{"formula": "tetragonal PtS", "xc": "r²SCAN+D4", "volume [Å³/atom]": 18.5, "observed": "volume 18.36 Å³/atom (diffraction)"}
{"formula": "β-Zn2P2O7", "sg": "C2/m", "xc": "a calculation of effective masses (r²SCAN on HSE06's structure, without spin-orbit coupling)", "mean hole mass [mₑ]": 1.45, "density-of-states mass of the electrons [mₑ]": 0.44, "electron mass in the lightest direction [mₑ]": 0.42, "electron mass in the heaviest direction [mₑ]": 0.50, "electrons' distance to the next band at their edge [eV]": 3.28, "density-of-states mass of the holes [mₑ]": 1.87}
{"formula": "LiCaAs", "sg": "#62", "case": "temperature: 300", "xc": "r2SCAN", "lattice thermal conductivity in its best direction at 300 K by the Boltzmann equation in r2SCAN [W/(m K)]": 6.29, "lattice thermal conductivity in r2SCAN at 300 K in the worst direction [W/(m K)]": 4.07, "ratio of the lattice thermal conductivity in r2SCAN at 300 K in the best direction to that in the worst": 1.5, "mean lattice thermal conductivity with one isotope of each element at 300 K by the Boltzmann equation in r2SCAN [W/(m K)]": 5.42, "mean width of the phonons, as a share of their frequency, in r2SCAN at 300 K [%]": 1.4, "share of the heat-carrying phonons' scattering that is by four-phonon collisions at 300 K by the Boltzmann equation in r2SCAN [%]": 10}
{"formula": "NaAuF4", "sg": "P4/mbm", "xc": "r2SCAN", "volume [Å³/atom]": 14.0, "observed": "NaAuF4 (I4/mcm): volume 13.90 Å³/atom (diffraction)"}
{"formula": "RbIBrCl", "sg": "#8", "xc": "r²SCAN+rVV10", "remark": "without LO-TO splitting", "highest zone-center phonon [cm-1]": 217}
{"formula": "PbTaF7", "sg": "P21/m", "xc": "HSE06", "magnetic moment [μB/atom]": 0.00}
{"formula": "KNaSiF6", "sg": "#216", "xc": "HSE06, on the structure from r²SCAN+rVV10, of the electrons alone, at long wavelengths", "refractive index in HSE06": 1.335, "birefringence in HSE06": 0.000}
{"formula": "TlTi2O4", "sg": "Immm", "xc": "r²SCAN+rVV10", "formation energy [eV/atom]": -2.77}
{"formula": "Li3TiB4H", "sg": "#187", "xc": "r2SCAN", "formation energy [eV/atom]": -0.54}
{"formula": "GaAl4Sb5O20", "sg": "C2/m", "xc": "r2SCAN", "electronic permittivity by r2SCAN": 3.76}
{"formula": "cubic NiP2", "xc": "PBEsol", "volume [Å³/atom]": 13.1, "observed": "NiP2 (C2/c): volume 14.59 Å³/atom (diffraction)"}
{"formula": "Pb2Al2O5", "sg": "C2/c", "xc": "r2SCAN", "electronic permittivity": 3.98, "lowest optical vibration at Γ [cm⁻¹]": 39, "highest vibration at Γ, with the longitudinal shift [cm⁻¹]": 949}
{"formula": "LiFeSb", "sg": "#216", "xc": "r2SCAN", "density [g/cm³]": 5.26, "cohesive energy [eV/atom]": 2.98, "states at Fermi level [per eV per atom]": 0.567}
{"formula": "CaCuAs", "sg": "#194", "case": "temperature: 300", "xc": "Boltzmann equation in PET-MAD, on a structure that the potential relaxed and DFT didn't", "share of the lattice thermal conductivity that is tunnelling between modes at 300 K by the Boltzmann equation in a learned potential [%]": 2, "share of the heat-carrying phonons' scattering that is by four-phonon collisions at 300 K by the Boltzmann equation in a learned potential [%]": 9, "free path beyond which half of the heat is carried at 300 K by the Boltzmann equation in a learned potential [nm]": 22.2}
{"formula": "AgNb3AsTe3", "sg": "P21/m", "xc": "a learned potential, which relaxed it where DFT didn't", "volume, as a learned potential alone relaxes it [Å³ per atom]": 21.25, "formation energy, as a learned potential alone relaxes it [eV per atom]": -0.491, "energy above rivals, as a learned potential alone relaxes it [meV per atom]": 79}
{"formula": "Hf2NS", "sg": "P63/mmc", "xc": "r2SCAN", "density [g/cm³]": 11.65, "cohesive energy [eV/atom]": 6.76, "states at Fermi level [per eV per atom]": 0.39}
{"formula": "RbHClF", "sg": "#160", "xc": "r2SCAN", "magnetic moment [μB/atom]": 0.00}
{"formula": "BiTe", "sg": "#225", "xc": "r²SCAN+rVV10", "density [g/cm³]": 8.40, "cohesive energy [eV/atom]": 2.60, "states at Fermi level [per eV per atom]": 0.703, "observed": "BiTe (tsumoite, P-3m1): density 8.16 g/cm³ (measured specific gravity)"}
{"formula": "(H3O)LiSO4", "sg": "P1", "xc": "r2SCAN", "volume [Å³/atom]": 10.3}
{"formula": "Sr2BeN2", "sg": "#139", "xc": "r²SCAN+rVV10", "magnetic moment [μB/atom]": 0.00}
{"formula": "Pb2TeI2", "sg": "R-3m", "case": "temperature: 300, bands: hse06, carriers: holes, doping: 19", "xc": "strained cells' levels (r²SCAN, without spin-orbit coupling)", "holes' deformation potential [eV]": 3.8}
{"formula": "NaMgSb", "sg": "P4/nmm", "xc": "PBEsol, quasi-harmonic to first order", "mean linear thermal expansion at 300 K by PBEsol [10⁻⁶/K]": 25.2, "mean Grüneisen parameter at 300 K by PBEsol": 1.44, "thermal pressure coefficient at 300 K by PBEsol [MPa/K]": 2.10}
{"formula": "KPt5(CN)11", "sg": "#5", "xc": "r2SCAN", "formation energy [eV/atom]": 0.12}
{"formula": "MgNiGa", "sg": "#74", "xc": "r2SCAN", "magnetic moment [μB/atom]": 0.00}
{"formula": "MgNi2O4", "sg": "P2/m", "xc": "r2SCAN", "density [g/cm³]": 4.92, "cohesive energy [eV/atom]": 4.82}
{"formula": "ThIrSn", "sg": "P-62m", "xc": "r2SCAN", "resistivity at 300 K [μΩ cm]": 44.8}
{"formula": "ordered GeAs0.75P1.25", "sg": "#8", "xc": "r2SCAN", "electron effective mass [m_e]": 0.69}
{"formula": "Zr5Pd3H", "sg": "P63/mcm", "xc": "r2SCAN", "formation energy [eV/atom]": -0.47}
{"formula": "SrUON2", "sg": "#123", "xc": "r2SCAN", "remark": "without LO-TO splitting", "highest zone-center phonon [cm-1]": 526}
{"formula": "Ba2Sr2PdO5", "sg": "#71", "xc": "r2SCAN", "magnetic moment [μB/atom]": 0.00}
{"formula": "K2CaSnTe4", "sg": "#121", "xc": "r²SCAN+rVV10", "density [g/cm³]": 4.41, "energy above competing phases [meV/atom]": 31, "cohesive energy [eV/atom]": 3.26}
{"formula": "ε-TiH2", "xc": "r²SCAN, from the Fermi surface", "mean plasma frequency [eV]": 3.28}